Crystal & Symmetry & Case & Functional & Remark & Result & experiment \\
\hline
double perovskite La2O6TiZn & - & - & PBEsol+U & - & calculated E_gap 3.38 eV & band gap = 3.9 eV (powder, diffuse reflectance) \\
Pt5S4Se5Te & P3m1 & neutral Se-on-S antisite (site 2 of 4), 45-atom cell & r2SCAN+D3(BJ) & - & N(E) within ~0.4 eV of EF 0.236 states/eV per atom & - \\
Ruddlesden–Popper O7Sr3Ti2 & - & Zr substituting for Ti (ZrTi), 1 in 8 & DFT (PBEsol) & - & substitution energy 0.01 eV & - \\
Ag4Cu & C2/c & - & HSE06 hybrid DFT & - & N(E) within ~0.2 eV of EF 0.216 states/eV per atom & - \\
rock-salt CdSe & - & Au substituting for Cd (AuCd), 1 in 16 & r2SCAN meta-GGA & - & substitution energy 1.71 eV & - \\
Mg4Zn5Zr & #123 & (110)-oriented surface, 9.1 Å film & TASK & - & workfunction 3.51 eV & - \\
HfVS2Se2 & - & neutral S vacancy (next to 1 Hf and 2 V) in a sheet, 36-atom cell & HSE12 & - & net magnetic moment of the simulation cell (spin only) 8 Bohr magnetons; maximum local spin moment 1.550 Bohr magnetons & - \\
CsCl-type InRh & - & Ag substituting for In (AgIn), 1 in 16 & rVV10 & - & N(E) within ~0.4 eV of EF 0.431 states/eV per atom & - \\
Sr2Pd4CuSi3 & P-4m2 & Sb substituting for Si (4-fold site), 1 in 12 & MS0 & doubtful: it includes the strain energy of another functional's geometry & substitution energy -0.75 eV & - \\
GaGe2Na5 & #11 & neutral vacant Na site (VNa) (13-fold site), 32-atom cell & HSE06 hybrid DFT & - & calculated largest gap near EF 0.330 eV; calculated occupied-unoccupied gap 0.000 eV & - \\
BaSi2 & #191 & Cs substituting for Ba (CsBa), 4.17% Cs & r2SCAN meta-GGA & - & N(E) within ~0.4 eV of EF 0.501 states/eV per atom & - \\
Au4Y & #12 & (100)-oriented surface, 10.0 Å film & PET-OMAD-S (machine-learned potential) & - & surface energy 1.39 J/m2 & - \\
Mg14ZnGa & P-6m2 & neutral Zn-on-Mg antisite (next to 1 Ga, 10 Mg and 1 Zn), 48-atom cell, from the pure elements & HSE06 hybrid DFT & doubtful: it includes the strain energy of another functional's geometry & defect formation enthalpy ΔHf 0.02 eV & - \\
Sc5GeSe5 & C2/m & (100) surface, 5.7 Å film & r2SCAN+SOC & doubtful: it includes the strain energy of another functional's geometry & surface energy 1.38 J/m2 & - \\
Te6Ti2Zr & #162 & free-standing 2D crystal, 2 layers & HSE06 hybrid DFT & doubtful & workfunction 4.82 eV & - \\
alpha-MoO3 & #62 & - & HSE06 hybrid DFT & - & calculated largest gap near EF 3.290 eV; calculated occupied-unoccupied gap 3.290 eV & band gap = 2.9 eV (direct) \\